First-principles data

| Crystal | Symmetry | Case | Functional | Remark | Ionization potential [eV] | experimental value |
|---|---|---|---|---|---|---|
| AgOF | - | (010) film, about 10 Å thick (on the ordered crystal's own axes), with Au for the outermost Ag | vdW-DF-cx | - | 5.80 | - |
| Ga4BP5(11-20) | R3m | slab thickness = 7.4 Å | HISS | - | 6.07 | - |
| HfZrPtSe6 | Cm | two-dimensional (2D) nanosheet, thickness 1 layer | HSE12+SOC | - | 5.85 | - |
| InSbSSe2 | - | neutral selenium vacancy defect (next to 3 Sb) in a sheet, simulation box of 35 atoms | PBEsol | doubtful | 5.13 | - |
| Cd4ZnS5(100) | Imm2 | slab thickness = 4.0 Å | HSE06 | - | 6.64 | - |
| MgCdSe2 | Cm | (010) surface, 10.6 Å film | LDA | - | 6.13 | - |
| InGeO3 | P-31m | (10-10) surface, 18.5 Å film | PBEsol | - | 5.67 | - |
| Zr2N2Te(11-20) | P63/mmc | slab thickness = 5.5 Å | HSE06 | - | 6.08 | - |
| SrCaHgP2(100) | Cmc21 | slab thickness = 8.5 Å | vdW-DF3-opt1 | - | 4.12 | - |
| ZrSe2 | R-3m | sheet, 1 layer | r²SCAN+D3(BJ)-ATM | - | 5.98 | ZrSe2 (P-3m1): ionisation energy 6.12 eV (single crystal, (001) face, photoemission) |
| Rb2AgNbS4(100) | Fddd | slab thickness = 5.8 Å | HSE12 | - | 4.38 | - |
| antiferroelectric potassium cyanide(001) | - | slab thickness = 21.1 Å | r2SCAN | - | 6.73 | - |
| Ba2OHI | - | slab cut parallel to the (100) plane, roughly 12 angstroms thick, using the ordered phase's crystallographic axes | PBEsol | - | 4.51 | - |
| CsMgInAs2(010) | C2/m | slab thickness = 8.8 Å | PBEsol | - | 3.74 | - |
| InAl2NP2 | I-4m2 | (100) surface, 5.6 Å film | PBEsol | - | 4.71 | - |
| Tl3In2I5(100) | C2/m | slab thickness = 14.0 Å | HISS | doubtful: the cells may differ in a second way, such as a distortion that only some of them made, so their differences needn't come from the stated change | 5.95 | - |
| Cs2CuAuCl2Br4(100) | I4/mmm | slab thickness = 11.2 Å | HSEsol | - | 6.49 | - |
| CaHgI2(11-20) | R-3m | slab thickness = 6.6 Å | HSEsol | - | 6.28 | - |
| Ca2ZnO3(100) | Cmc21 | slab thickness = 11.2 Å | r²SCAN+D3(BJ) | - | 3.35 | - |
| HgZn2S3(110) | P21 | slab thickness = 3.8 Å | r²SCAN+D3(BJ) | - | 6.17 | - |
| ScTlGeBr6 | P312 | (11-20) surface, 3.5 Å film | HISS+SOC | - | 7.43 | - |
| Ba4P2O | Cmce | (110) surface, 16.2 Å film | r2SCAN | - | 2.56 | - |
| KLi2AsBr6(11-20) | R-3 | slab thickness = 13.4 Å | r2SCAN | - | 6.95 | - |
| Bi2S2Se | Immm | (100) surface, 12.2 Å film | r2SCAN | - | 5.43 | - |
| MgCuAs | - | (11-20) film, about 8 Å thick (on the ordered crystal's own axes), with Hg for the outermost Mg | HSEsol+SOC | - | 5.09 | - |
| SnGe5(010) | P21/m | 8.2 Å film with H-terminated surfaces | r2SCAN | - | 4.56 | - |
| Bi2Sb2S3Te3 | - | two-dimensional (2D) nanosheet | LDA | - | 5.34 | - |
| BeGeN2(100) | Pna21 | slab thickness = 12.9 Å | MS-PBEl | - | 5.41 | - |
| Pb2CdSe2Te(010) | Immm | slab thickness = 9.1 Å | r²SCAN+rVV10+SOC | - | 4.51 | - |
| FrNa2P(100) | Pmmn | slab thickness = 5.0 Å | HSE06 | - | 2.43 | - |
| Pb3Sn2Se5 | - | slab cut parallel to the (010) plane, film thickness ~9 Å, {100}-oriented with respect to the parent cubic axes, Mg in place of the outermost Sn | LDA | - | 4.70 | - |
| Pb6Se5Te | C2/m | (010) surface, 19.6 Å film | HSE06 | - | 4.73 | - |